## SnSi$_4$C$_5$ (R3m), +3% equibiaxial strain in (0001)
hybrid DFT (HSE06) results
theoretical smallest direct gap: 3.518 eV

## Fe$_{13}$Co$_3$ (P4/mmm)
PW91 results
density of states within about 0.4 eV of the Fermi level: 0.740 states/eV per atom
spin polarisation near the Fermi level: 7.22 %
largest spin moment on one atom: 2.529 μB

## Pb$_2$SbBr (P3m1)
PBE0@PBE results
theoretical smallest direct gap: 1.325 eV

## MnGa2Al (Fm-3m), on the lattice of MnPt2Al
revPBE results
density of states within about 0.2 eV of the Fermi level: 0.700 states/eV per atom
mean Fermi velocity: 5.055 10⁵ m/s
spin polarisation near the Fermi level: -39.46 %
largest spin moment on one atom: 3.249 μB

## Cr3MnGaSn (P4mm)
PET-OMat-S (machine-learned potential) results
shear modulus (Hill average): 55.03 GPa
Young's modulus (Hill average): 147.2 GPa
elastic constant C11: 256.4 GPa
elastic constant C12: 124.6 GPa
elastic constant C13: 132.1 GPa
elastic constant C33: 145.7 GPa

## MgSc (R$\bar{3}$m)
WC results
density of states within about 0.4 eV of the Fermi level: 1.073 states/eV per atom

## MoIn$_4$ (Immm)
DFT (r2SCAN) results
density of states within about 0.2 eV of the Fermi level: 0.296 states/eV per atom
spin polarisation near the Fermi level: -23.25 %
largest spin moment on one atom: 1.626 μB

## Ni$_2$NBr (P$\bar{4}$m2)
DFT (PBEsol) results
formation energy: 0.12 eV/atom

## Sc$_2$Sb$_2$Se$_3$Te$_3$ (Cm)
PBE+D3(BJ) results
formation energy: -0.71 eV/atom

## In2O3 (C2/m)
DFT (r2SCAN) results
shortest distance from In to another atom: 2.083 Å

## orthorhombic LaTaO$_4$, under an applied pressure of 6 GPa
DFT (PBEsol) results
lattice constant a: 3.925 Å
lattice constant b: 14.26 Å
lattice constant c: 5.535 Å
density: 8.227 g/cm³
mean distance to the nearest neighbour: 2.002 Å
mean distance from the La site to its 7 nearest neighbours: 2.497 Å
expt.: LaTaO4 (Cmc21): a = 3.948, b = 14.688, c = 5.679 Å (diffraction, on the paper's own axes)

## Y$_3$LuO$_6$ (R3), (0001)-plane biaxial strain: +3.6%, cell clamped out of plane
HSE06@PBE results
theoretical band gap: 5.62 eV

## InAl2Bi3 (P3m1), on the lattice of InAl2Sb3
DFT (PBE) results
remark: doubtful
density of states within about 0.2 eV of the Fermi level: 0.494 states/eV per atom

## MgCu$_2$SiO$_4$ (P$\bar{3}$m1)
MACE-MPA-0 (machine-learned potential) results
bulk modulus: 137 GPa

## Au$_2$ZnSnTe$_4$ (I$\bar{4}$2m)
RPBE results
density of states within about 0.2 eV of the Fermi level: 0.191 states/eV per atom

## Mg5S4Se (I-4m2)
PBE0 results
theoretical band gap: 4.69 eV